With DFT-PBE, we obtain for the (010) surface of NiCuAl2 in Cm (7.3 Å film) a surface energy γ of 1.7 J/m2.

Calculations on a (112̄0)-oriented EuAl₂Si₂ surface in P3̄m1 (thickness t = 8.4 Å) with DFT-PBE yield a mean nearest-neighbour (NN) spacing of 2.590 angstrom, a geometric slab thickness excluding atomic radii of 6.581 angstrom and a shortest interatomic contact of 2.451 angstrom.

Calculations on a sheet of Ge2SSe in Pm (1 layer) with rev-vdW-DF2 yield a directional harmonic mean hole mass ⟨1/mh*⟩⁻¹ of 0.293 m0.

With PBE0@PBE, we obtain for a (110)-oriented zinc-blende AlP surface (thickness t = 9.7 Å) a computed direct gap Eg,dir of 2.655 eV. As measured, bulk AlP (F-43m) has a smallest direct gap of 3.6 eV (298 K, at zone centre).

With MACE-MPA-0 (machine-learned potential), we obtain for Cs3CuO in P63/mmc an E_f of -0.5 eV per atom.

With PET-OMAD-S (machine-learned potential), we obtain for Hf₄ZrC₅ in C2/m a minimum optical phonon frequency ω_min at the Γ point (imaginary modes negative) of 119.5 cm-1.

Calculations on the (111) facet of strontiofluorite (SrF₂) (thickness t = 6.7 Å) with HSEsol yield a computed direct gap Eg,dir of 8.308 eV.

Calculations on ScAlN₂ in Cm with DFT (LDA) yield a mean atomic volume of 12 Å³ per atom.

With RPBE, we obtain for Fe₃Co₂Ni in Cmmm an average DOS within approximately ±0.2 eV of the Fermi level of 0.929 states/eV per atom, a spin polarisation in the vicinity of the Fermi level of -68.94 % and a maximum site-projected spin moment of 2.826 Bohr magnetons.

Calculations on 3C-SiC with revPBE yield a mean atomic volume of 11 Å³ per atom. Experiment gives SiC (F-43m) a volume of 10.35 Å³/atom (diffraction).

With DFT-PBEsol, we obtain for a (110)-oriented Heusler Ni₂MnSn surface in Fm3̄m (thickness t = 4.2 Å) an average DOS within approximately ±0.2 eV of the Fermi level of 0.784 states/eV per atom, a spin polarisation in the vicinity of the Fermi level of -18.80 % and a maximum site-projected spin moment of 3.691 Bohr magnetons.

With DFT-PBE, we obtain for Vac_Cd⁰ in černýite (Cu₂CdSnS₄) (pure-element reservoirs, 32-atom supercell) a formation energy of 2.0 eV.

With PET-OMAD-S (machine-learned potential), we obtain for a (0001)-oriented SnGe surface in P6̄m2 (7.2 Å thick hydrogen-passivated film) a surface formation energy with respect to the bulk and H₂ molecules of 0.430 J/m2.

With TPSS, we obtain for Sc2AlInO6 in Cm (remark: doubtful: it includes the strain energy of another functional's geometry) an E_f of -2.9 eV per atom.

With non-SCC DFTB (tight binding), we obtain for a (110)-oriented rutile-type SiO₂ surface (thickness t = 12.0 Å) a surface energy γ of 0.7 J/m2. Experiment gives SiO2 (amorphous) a mean surface energy of 0.26 J/m² (296 K, total surface energy (enthalpy), heat of solution).

Calculations on B₆N₃Sb₂P in P31m with DFT-PBE yield a mean atomic volume of 11 Å³ per atom.